{"compound": "indium gallium aluminum oxide In₂GaAlO₆", "space_group": "P-6m2", "method": "GGA-PBEsol", "calculated widest DOS gap near the Fermi level E_F [eV]": 1.848, "calculated electronic gap between occupied and empty levels [eV]": 1.848}
{"compound": "willemite-II Si₃N₄", "space_group": "I-43d", "system": "Al_Si center, x_Al = 16.7%", "method": "HSE", "calculated widest DOS gap near the Fermi level E_F [eV]": 4.686, "calculated electronic gap between occupied and empty levels [eV]": 0.000, "net spin magnetization integrated over the cell [μ_B]": 1, "largest on-site spin moment [μ_B]": 0.117, "observed": "undoped Si3N4 (amorphous): band gap 5.0 eV (298 K)"}
{"compound": "CaSbAsO₆", "space_group": "P312", "system": "neutral V_O center, 27 atoms per supercell", "method": "HSE06@PBE", "calculated widest DOS gap near the Fermi level E_F [eV]": 3.224, "calculated electronic gap between occupied and empty levels [eV]": 3.224}
{"compound": "GaSe", "system": "As substituting for Se in a sheet, 12.5% As", "method": "GGA-PBE", "calculated widest DOS gap near the Fermi level E_F [eV]": 1.172, "calculated electronic gap between occupied and empty levels [eV]": 0.070}
{"compound": "hexagonal H₄NF", "method": "r²SCAN", "calculated widest DOS gap near the Fermi level E_F [eV]": 6.597, "calculated electronic gap between occupied and empty levels [eV]": 6.597}
{"compound": "lithium chloride LiCl", "space_group": "Immm", "system": "Zn_Li center, +1.5% biaxial strain in the (110) plane, 1/27 doping", "method": "GGA-PBEsol", "calculated widest DOS gap near the Fermi level E_F [eV]": 3.594, "calculated electronic gap between occupied and empty levels [eV]": 0.314, "observed": "undoped LiCl (NaCl structure, Fm-3m): band gap 9.4 eV"}
{"compound": "phoenicochroite (CrPb₂O₅)", "system": "neutral V_O center (site 3 of 4), 32 atoms per supercell", "method": "r2SCAN+rVV10", "calculated widest DOS gap near the Fermi level E_F [eV]": 1.092, "calculated electronic gap between occupied and empty levels [eV]": 0.390, "observed": "CrPb2O5 (C2/m): band gap 2.4 eV (film, spectral photoconductivity)"}
{"compound": "Al₃PAs₂", "space_group": "Imm2", "system": "neutral As_P center, 30 atoms per supercell", "method": "HSE06@PBE", "calculated widest DOS gap near the Fermi level E_F [eV]": 2.122, "calculated electronic gap between occupied and empty levels [eV]": 2.122}
{"compound": "barium tin titanium oxide Ba₂SnTiO₆", "space_group": "Amm2", "system": "neutral V_Ba center, 30 atoms per supercell", "method": "r²SCAN", "calculated widest DOS gap near the Fermi level E_F [eV]": 2.739, "calculated electronic gap between occupied and empty levels [eV]": 0.000}
{"compound": "ordered Ge₀.₅Si₀.₅O₂", "space_group": "Pmmm", "system": "B_Ge center (site 2 of 2), substitution level 1/6", "method": "HSE", "calculated widest DOS gap near the Fermi level E_F [eV]": 4.335, "calculated electronic gap between occupied and empty levels [eV]": 0.275, "net spin magnetization integrated over the cell [μ_B]": 0.998, "largest on-site spin moment [μ_B]": 0.249}
{"compound": "ilmenite-type LiNbO3", "space_group": "R-3", "method": "DFT-LDA", "calculated widest DOS gap near the Fermi level E_F [eV]": 3.939, "calculated electronic gap between occupied and empty levels [eV]": 3.939, "observed": "LiNbO3 (trigonal, R3c): band gap 4.2 eV (single crystal)"}
{"compound": "Ga₂Al₄PAs₅", "space_group": "P3m1", "system": "neutral V_As center (site 2 of 5), 36 atoms per supercell", "method": "r²SCAN", "remark": "doubtful: the moment doesn't fit the electron count, so bands are partly filled on this k-mesh", "calculated widest DOS gap near the Fermi level E_F [eV]": 0.221, "calculated electronic gap between occupied and empty levels [eV]": 0.000}